Calculated properties

r²SCAN run on KInO₂ (space group P6₃/mmc) (remark: doubtful: two programs disagree under PBEsol) finished: lattice thermal conductivity along the c axis at 300 K = 5.761 W/(m K)
BEEF-vdW run on CdMoF₆ (space group R3̄) finished: net magnetic moment = 0.2 μB/atom
HSE run on Cd₂MnS₃ (space group P6₃mc) (remark: not the ground state) finished: lattice constant a = 4.124 Å, lattice constant c = 20.01 Å, density = 4.237 g/cm³, mean distance to the nearest neighbour = 2.497 Å, shortest distance from Cd to its first shell of neighbours = 2.536 Å, longest distance from Cd to its first shell of neighbours = 2.552 Å
rMS-RPBEl run on Pt2AuZn (space group Pmm2) finished: theoretical band gap = 0.0 eV
r²SCAN run on BaSrTe₂O₆ (space group R3̄) finished: theoretical band gap = 4.0 eV
PET-OMat-S (machine-learned potential) run on CrFe2Pd2 (space group I4/mmm), at 4.5 GPa finished: lowest optical phonon at the zone centre (negative if imaginary) = 94.85 cm⁻¹
PET-OMAD-S (machine-learned potential) run on Ba₃SrMg₄ (space group Im3̄m) finished: formation energy = 0.0 eV/atom
r²SCAN run on Hf3TiPd2 (space group P4mm), -1.6% biaxial strain in the (001) plane finished: volume = 18 Å³/atom
SevenNet-l3i5 (machine-learned potential) run on Ga4PAsSb2 (space group R3m) finished: elastic constant C44 = 23.67 GPa, Poisson's ratio (Hill average) = 0.289, Vickers hardness (empirical estimate) = 3.877 GPa, longitudinal speed of sound in a polycrystal = 4.123 km/s, transverse speed of sound in a polycrystal = 2.247 km/s, elastic Debye temperature = 253.0 K
r²SCAN+SOC run on La4Ga3Si5 (space group Cm) (remark: doubtful: it includes the strain energy of another functional's geometry) finished: formation energy = -0.8 eV/atom
LC-ωPBE run on NaBeP (space group P4/nmm) finished: theoretical smallest direct gap = 6.829 eV
GGA-PBEsol run on Cd₃Zn₂Se₄Te (space group Imm2) finished: bulk modulus = 53 GPa
LDA run on Mn₃CrAl₂B₄ (space group Cm) (remark: doubtful: it includes the strain energy of another functional's geometry) finished: formation energy = -0.5 eV/atom
HSE run on RuCu₈ (space group I4/mmm) finished: formation energy = 0.2 eV/atom
revTPSS run on TiTaCr₄ (space group F4̄3m) finished: volume = 13 Å³/atom
r²SCAN+D3(BJ) run on BCl₃ (space group P6₃/m), at 2 GPa finished: volume = 22 Å³/atom; vs measured: BCl3 (P63/m) at ambient pressure: volume 26.21 Å³/atom (diffraction)
DSH run on MgZnS₂ (space group Pmc2₁) finished: theoretical band gap = 4.6 eV
LDA+SOC run on IrCu₃ (space group I4/mmm) finished: density of states within about 0.2 eV of the Fermi level = 0.668 states/eV per atom, mean Fermi velocity = 2.362 10⁵ m/s
GGA-PBEsol run on MgHgSeTe (space group Cm) finished: density = 5.842 g/cm³, mean distance to the nearest neighbour = 2.675 Å, lattice constant a = 7.675 Å, lattice constant b = 4.443 Å, lattice constant c = 14.39 Å, β of the conventional cell = 90.01 °
MACE-MPA-0 (machine-learned potential) run on La₂LuAlS₆ (space group R3) finished: elastic constant C44 = 29.73 GPa, Poisson's ratio (Hill average) = 0.320, longitudinal speed of sound in a polycrystal = 4.449 km/s, transverse speed of sound in a polycrystal = 2.291 km/s, elastic Debye temperature = 267.0 K
PBEsol+DMFT run on VTaCSe₂ (space group P3m1), +0.75% equibiaxial strain in (112̄0) finished: largest lasting moment of a d shell in the paramagnet = 0.068 μB, largest instantaneous moment of a d shell = 1.786 μB, mass enhancement of the quasiparticles = 1.126
TPSS run on Zr₃MoPt₂ (space group P4/mmm) finished: density of states within about 0.2 eV of the Fermi level = 0.901 states/eV per atom
SG4 run on La₃Al₂ (space group Immm) finished: volume = 28 Å³/atom
rev-vdW-DF2 run on BaMg₃Te₄ (space group P4/mmm) finished: theoretical band gap = 0.0 eV